Calculated properties

## Mg3GeO5 (No. 11)
r2SCAN results
volume per atom: 10.3 Å^3/atom

## CaMn2GeN4 (P1)
r2SCAN results
volume per atom: 11.3 Å^3/atom

## Bi (No. 64)
r²SCAN+rVV10 results
volume per atom: 35.4 Å^3/atom
expt.: Bi (R-3m): volume 35.39 Å³/atom (diffraction)

## FeRuIr (P3m1)
r2SCAN results
volume per atom: 13.4 Å^3/atom

## Cu3ZnO4 (No. 225)
r2SCAN results
volume per atom: 11.5 Å^3/atom

## CaTiP2O6 (No. 4)
r²SCAN+U results
volume per atom: 13.4 Å^3/atom

## PtSn3O5 (No. 13)
r²SCAN+rVV10 results
volume per atom: 13.0 Å^3/atom

## B13O6S9 (P321)
r²SCAN+rVV10 results
volume per atom: 12.7 Å^3/atom

## Ag2Nb2S5 (Pnma)
r2SCAN results
volume per atom: 19.0 Å^3/atom

## SrFe2SiO5 (No. 11)
r²SCAN+U results
volume per atom: 12.9 Å^3/atom

## LiMgCo3Sn3 (No. 12)
r2SCAN results
volume per atom: 17.2 Å^3/atom

## FeScO3 (No. 62)
r2SCAN results
volume per atom: 10.2 Å^3/atom

## Mg3Mo2O6 (C2/c)
r²SCAN+U results
volume per atom: 10.8 Å^3/atom

## NiSi2S5 (No. 24)
r²SCAN+rVV10 results
volume per atom: 20.4 Å^3/atom

## RbPbCl3 (No. 107)
r²SCAN+rVV10 results
volume per atom: 36.5 Å^3/atom

## Cu2Ni3S4 (No. 2)
r²SCAN+rVV10 results
volume per atom: 15.3 Å^3/atom

## bismite (Bi2O3)
r2SCAN results
volume per atom: 16.7 Å^3/atom
expt.: volume 16.51 Å³/atom (diffraction)

## Cd2Zn3O5 (No. 4)
r2SCAN results
volume per atom: 13.4 Å^3/atom

## Li6Nb4Mn5H30 (No. 79)
r2SCAN results
volume per atom: 6.7 Å^3/atom

## Ge3Si (No. 51)
r2SCAN results
volume per atom: 22.1 Å^3/atom

## Ag22Cd14Zn8S9 (No. 115)
r2SCAN results
volume per atom: 19.3 Å^3/atom

## MgFeSiO4 olivine
r²SCAN+U results
volume per atom: 10.7 Å^3/atom

## MnGeO2(BO3) (P21/c)
r²SCAN+U results
volume per atom: 9.1 Å^3/atom

## Ni2O(PO4) (No. 141)
r²SCAN+U results
volume per atom: 10.4 Å^3/atom

## PrPtSn (No. 216)
r2SCAN results
volume per atom: 26.2 Å^3/atom

## SrPtSe2 (No. 12)
r2SCAN results
volume per atom: 26.5 Å^3/atom

## CuIn2WO4 (No. 10)
r2SCAN results
volume per atom: 14.6 Å^3/atom

## Ag3GaSnO5 (Cmc21)
r²SCAN+rVV10 results
volume per atom: 13.3 Å^3/atom

## Cu3ScO3 (No. 52)
r²SCAN+rVV10 results
volume per atom: 11.8 Å^3/atom

## Li2Ba7SrMn2W2Te2O24 (R3m)
r²SCAN+U results
volume per atom: 13.8 Å^3/atom

## Ag2ZnSnS3 (No. 6)
r²SCAN+rVV10 results
volume per atom: 20.4 Å^3/atom

## CuAlSn2O6 (No. 12)
r²SCAN+rVV10 results
volume per atom: 11.3 Å^3/atom